First-principles data

* Sr4HfGe3O12 (P-1): r²SCAN mean electron effective mass 0.39 electron masses
* AsGa (#36): HSE06 calculated band gap 1.3 eV [experiment: AsGa (phase not stated): band gap = 1.4 eV (direct, absorption edge)]
* BaN2SrZn (#107): HSE06 calculated smallest direct gap 1.579 eV
* MgO6Zn5 (#164): r²SCAN lattice constant a 3.012 Å, lattice constant c 14.74 Å, density 6.415 g/cm³, mean distance to the nearest neighbour 2.125 Å, shortest distance from O to its first shell of neighbours 2.103 Å, longest distance from O to its first shell of neighbours 2.141 Å
* S2Ti (#186), (0001) plane strained biaxially by +0.8%: r²SCAN+D3(BJ) energy relative to the unstrained cell 1.350 meV/atom, mean in-plane stress, positive in tension 1.408 GPa
* Ga5InP6 (#157): SCAN+rVV10 hole mass (harmonic mean over directions) 0.263 m_e
* CoSe (P63/mmc): PET-OMAD-S (machine-learned potential) volume 14 Å³ per atom [experiment: volume = 15.12 Å³/atom (diffraction)]
* MgB2C2 (Pnnm): HSE06 calculated band gap 2.3 eV
* K3S2Se2Ta (#42): PBEsol transverse speed of sound in a polycrystal 1.377 km/s, elastic Debye temperature 147.6 K
* Al3PtTa2 (#156): SevenNet-0 (machine-learned potential) (remark: doubtful: it relaxed to a cell whose proportions differ from the given one's by over 8%) elastic constant C44 18.01 GPa, Poisson's ratio (Hill average) 0.468
* Ti4CN2 (I4/mmm): PBEsol+DMFT largest lasting moment of a d shell in the paramagnet 0.156 μB, largest instantaneous moment of a d shell 1.553 μB, mass enhancement of the quasiparticles 1.189
* BiCLaNi2 (#63): r²SCAN density of states within about 0.2 eV of the Fermi level 0.692 states/eV per atom
* SSe3Sr4 (#123): HSE03 lowest optical phonon at the zone centre (negative if imaginary) 51.74 cm⁻¹
* chalcopyrite MgSiN2 (I-42d): TPSS formation energy -1.2 eV per atom
* Ga4Se3Te3 (#1): r²SCAN+D3(BJ)-ATM formation energy -0.5 eV per atom
* CCdN2 (#166): LDA (remark: doubtful: it includes the strain energy of another functional's geometry) formation energy 0.0 eV per atom
* AuCuIn2Te4 (I-42m): r²SCAN calculated band gap 0.0 eV
* AsGaIn5P5 (#156), (11-20) plane strained biaxially by -1%: HSE06 calculated band gap 0.9 eV
* Al2GdZn2 (#139): PBEsol formation energy -0.4 eV per atom
* CuHf4Li (#65): HSE06 density of states within about 0.2 eV of the Fermi level 0.482 states/eV per atom
* SbScSnTe4 (#160), ε_[0001] = -2%, uniaxial: r²SCAN+rVV10 (remark: without LO-TO splitting) highest zone-center phonon frequency 229 cm⁻¹
* AuCa2 (#64), ε_[100] = +0.5%, uniaxial: PET-OMat-S (machine-learned potential) (remark: without LO-TO splitting) highest zone-center phonon frequency 169 cm⁻¹
* I6NiSr2 (#12): HSE06 net magnetic moment 0.2 μB per atom
* Co2CuSi2 (#127): MACE-MPA-0 (machine-learned potential) formation energy -0.4 eV per atom
* TaRu5Si4 (P4/mmm), at 8 GPa: AM05+SOC density of states within about 0.2 eV of the Fermi level 0.357 states/eV per atom
* S2Se2SnTi (#6), pressure: 6 GPa: r²SCAN+D3(BJ) (remark: without LO-TO splitting) highest zone-center phonon frequency 354 cm⁻¹
* CdI2-type Se2Sn, ε_[11-20] = +1.5%, uniaxial: rVV10 (remark: without LO-TO splitting) highest zone-center phonon frequency 218 cm⁻¹
* cubic BaFeO3 (Pm-3m): r²SCAN net magnetic moment 0.8 μB per atom [experiment: saturation moment per atom = 0.7 μB (cubic perovskite, powder, in a saturating field, magnetisation)]
* gamma-CMo (#187): TM calculated band gap 0.0 eV [experiment: CMo (phase not stated): band gap = 0 eV (a metal, no gap)]
* LiO2Sc (#194): PBEsol (remark: without LO-TO splitting) highest zone-center phonon frequency 922 cm⁻¹
* Ba3Mn2O8 (#166): PET-OMat-S (machine-learned potential) volume 16 Å³ per atom [experiment: volume = 15.53 Å³/atom (295 K, diffraction)]
* HfRh2Zn (#71): r²SCAN+SOC density of states within about 0.4 eV of the Fermi level 0.247 states/eV per atom